Crystal; Symmetry; lab value; Functional; Remark; Result
Cu2RuO4; P-1; -; r²SCAN; -; "max. atomic moment 0.88 μB; saturation magnetic polarisation Js 0.03 T; abs((N_↑ − N_↓)/(N_↑ + N_↓)) at EF 10 %"
Zr2Cr3Ni; Cmcm; -; r²SCAN; -; "max. atomic moment 2.61 μB; saturation magnetic polarisation Js 0.28 T; abs((N_↑ − N_↓)/(N_↑ + N_↓)) at EF 16 %; magnetic energy difference ΔE = E_other − EFM (lowest-energy other order) -192 meV per magnetic atom"
PtGeF6; Fm-3m; -; r²SCAN; -; "max. atomic moment 1.36 μB; saturation magnetic polarisation Js 0.00 T; magnetic energy difference ΔE = E_other − EFM (lowest-energy other order) -47 meV per magnetic atom"
TiZnSn6; Aea2; -; r²SCAN; the magnetic order is undecided; "max. atomic moment 0.59 μB; saturation magnetic polarisation Js 0.00 T; abs((N_↑ − N_↓)/(N_↑ + N_↓)) at EF 0.00 %; magnetic energy difference ΔE = E_other − EFM (lowest-energy other order) -1 meV per magnetic atom"
CoNiAs; Cmcm; -; r²SCAN; -; "max. atomic moment 1.52 μB; saturation magnetic polarisation Js 0.00 T; abs((N_↑ − N_↓)/(N_↑ + N_↓)) at EF 0.00 %; magnetic energy difference ΔE = E_other − EFM (lowest-energy other order) -30.5 meV per magnetic atom"
sarcopside-type nickel orthophosphate; -; -; r2SCAN+U; the magnetic order is undecided; "max. atomic moment 1.72 μB; saturation magnetic polarisation Js 0.17 T; magnetic energy difference ΔE = E_other − EFM (lowest-energy other order) -5 meV per magnetic atom"
Mn2AuGa; Fm-3m; -; r²SCAN; -; "max. atomic moment 3.99 μB; saturation magnetic polarisation Js 0.00 T; abs((N_↑ − N_↓)/(N_↑ + N_↓)) at EF 0.00 %; magnetic energy difference ΔE = E_other − EFM (lowest-energy other order) -33 meV per magnetic atom"
Mn2TaAl; Fm-3m; -; PBEsol; -; "max. atomic moment 1.11 μB; saturation magnetic polarisation Js 0.45 T; abs((N_↑ − N_↓)/(N_↑ + N_↓)) at EF 96 %; magnetic energy difference ΔE = E_other − EFM (lowest-energy other order) 53 meV per magnetic atom"
LiNiN; Pmc21; -; r²SCAN; -; "max. atomic moment 0.83 μB; saturation magnetic polarisation Js 0.00 T; magnetic energy difference ΔE = E_other − EFM (lowest-energy other order) -93 meV per magnetic atom"
Cr4Sb2P3; P21; -; r2SCAN+rVV10; -; "max. atomic moment 2.68 μB; saturation magnetic polarisation Js 0.00 T; abs((N_↑ − N_↓)/(N_↑ + N_↓)) at EF 0.00 %"
Ba5Mn3Ru2O15; R-3m; -; r2SCAN+U; -; "max. atomic moment 4.02 μB; saturation magnetic polarisation Js 0.00 T; magnetic energy difference ΔE = E_other − EFM (lowest-energy other order) -14.9 meV per magnetic atom"
Al3CO2; P3; -; r2SCAN+rVV10; the magnetic order is undecided; "max. atomic moment 0.05 μB; saturation magnetic polarisation Js 0.02 T; abs((N_↑ − N_↓)/(N_↑ + N_↓)) at EF 11 %"
TaNb7Mn16Sn8; Pmm2; -; r²SCAN; -; "max. atomic moment 3.58 μB; saturation magnetic polarisation Js 1.00 T; abs((N_↑ − N_↓)/(N_↑ + N_↓)) at EF 4 %; magnetic energy difference ΔE = E_other − EFM (lowest-energy other order) 60 meV per magnetic atom"
MnPdPt; Pm; -; r²SCAN; -; "max. atomic moment 4.08 μB; saturation magnetic polarisation Js 0.00 T; abs((N_↑ − N_↓)/(N_↑ + N_↓)) at EF 0.00 %; magnetic energy difference ΔE = E_other − EFM (lowest-energy other order) -133 meV per magnetic atom"
BiNi3O6; R-3; -; r2SCAN+U+rVV10; -; "max. atomic moment 1.70 μB; saturation magnetic polarisation Js 0.11 T; magnetic energy difference ΔE = E_other − EFM (lowest-energy other order) -12 meV per magnetic atom"
GdAsO3; P63/mmc; -; r²SCAN; -; "max. atomic moment 6.87 μB; saturation magnetic polarisation Js 0.00 T; magnetic energy difference ΔE = E_other − EFM (lowest-energy other order) -3 meV per magnetic atom"
γ-copper(II) pyrovanadate; -; Cu2V2O7 (Fdd2): ordered moment = 0.84 μB (for Cu, 5 K, neutron powder diffraction); r2SCAN+U; -; "max. atomic moment 0.72 μB; saturation magnetic polarisation Js 0.00 T; magnetic energy difference ΔE = E_other − EFM (lowest-energy other order) -4 meV per magnetic atom"
FeMo3O6; Pc; -; r2SCANh; -; "max. atomic moment 3.72 μB; saturation magnetic polarisation Js 0.21 T"
ZnSc2CrO6; C2/c; -; r2SCAN+U; the magnetic order is undecided; "max. atomic moment 1.68 μB; saturation magnetic polarisation Js 0.18 T; magnetic energy difference ΔE = E_other − EFM (lowest-energy other order) 0.0 meV per magnetic atom"
Ru2CuSn; Pma2; -; r²SCAN; the magnetic order is undecided; "max. atomic moment 0.27 μB; saturation magnetic polarisation Js 0.01 T; abs((N_↑ − N_↓)/(N_↑ + N_↓)) at EF 0.00 %; magnetic energy difference ΔE = E_other − EFM (lowest-energy other order) 1 meV per magnetic atom"
FeAlTeO6; P-421m; -; r²SCAN; -; "max. atomic moment 3.89 μB; saturation magnetic polarisation Js 0.00 T; magnetic energy difference ΔE = E_other − EFM (lowest-energy other order) -101 meV per magnetic atom"
IrV2O5; Pmn21; -; r2SCAN+U; the magnetic order is undecided; "max. atomic moment 0.90 μB; saturation magnetic polarisation Js 0.29 T; abs((N_↑ − N_↓)/(N_↑ + N_↓)) at EF 5 %; magnetic energy difference ΔE = E_other − EFM (lowest-energy other order) 0.0 meV per magnetic atom"
SrTcO3; Cmc21; SrTcO3 (Pnma): ordered moment = 2.13 μB (for Tc, at a low temperature); r²SCAN; -; "max. atomic moment 1.48 μB; saturation magnetic polarisation Js 0.00 T; magnetic energy difference ΔE = E_other − EFM (lowest-energy other order) -274 meV per magnetic atom"
CrAu7Bi; P2/m; -; r²SCAN; -; "max. atomic moment 3.82 μB; saturation magnetic polarisation Js 0.00 T; abs((N_↑ − N_↓)/(N_↑ + N_↓)) at EF 1 %; magnetic energy difference ΔE = E_other − EFM (lowest-energy other order) -46 meV per magnetic atom"
Sr2CrTiO6; Fm-3m; -; r2SCAN+U; -; "max. atomic moment 1.64 μB; saturation magnetic polarisation Js 0.00 T; magnetic energy difference ΔE = E_other − EFM (lowest-energy other order) -22 meV per magnetic atom"
Sc3RhB2; Pnma; -; r²SCAN; the magnetic order is undecided; "max. atomic moment 0.20 μB; saturation magnetic polarisation Js 0.10 T; abs((N_↑ − N_↓)/(N_↑ + N_↓)) at EF 17 %"
HgCo4Te4; I4/mmm; -; r2SCAN+rVV10; -; "max. atomic moment 1.57 μB; saturation magnetic polarisation Js 0.00 T; abs((N_↑ − N_↓)/(N_↑ + N_↓)) at EF 0.00 %; magnetic energy difference ΔE = E_other − EFM (lowest-energy other order) -16 meV per magnetic atom"
Ni2SiO5; P-1; -; r2SCAN+U; the magnetic order is undecided; "max. atomic moment 1.72 μB; saturation magnetic polarisation Js 0.03 T; magnetic energy difference ΔE = E_other − EFM (lowest-energy other order) -1 meV per magnetic atom"
Al2RuO6; P-421m; -; r²SCAN; -; "max. atomic moment 1.12 μB; saturation magnetic polarisation Js 0.00 T; abs((N_↑ − N_↓)/(N_↑ + N_↓)) at EF 0.00 %; magnetic energy difference ΔE = E_other − EFM (lowest-energy other order) -48 meV per magnetic atom"
V3Tc2O10; P42/mnm; -; r2SCAN+U; -; "max. atomic moment 1.49 μB; saturation magnetic polarisation Js 0.00 T; magnetic energy difference ΔE = E_other − EFM (lowest-energy other order) -8.6 meV per magnetic atom"
CuPt3CrS5; C2/m; -; r2SCAN+rVV10; -; "max. atomic moment 2.80 μB; saturation magnetic polarisation Js 0.00 T; magnetic energy difference ΔE = E_other − EFM (lowest-energy other order) -9 meV per magnetic atom"
Ni2FeF7; P21/c; -; r2SCAN+U; -; "max. atomic moment 4.07 μB; saturation magnetic polarisation Js 0.00 T; magnetic energy difference ΔE = E_other − EFM (lowest-energy other order) -55 meV per magnetic atom"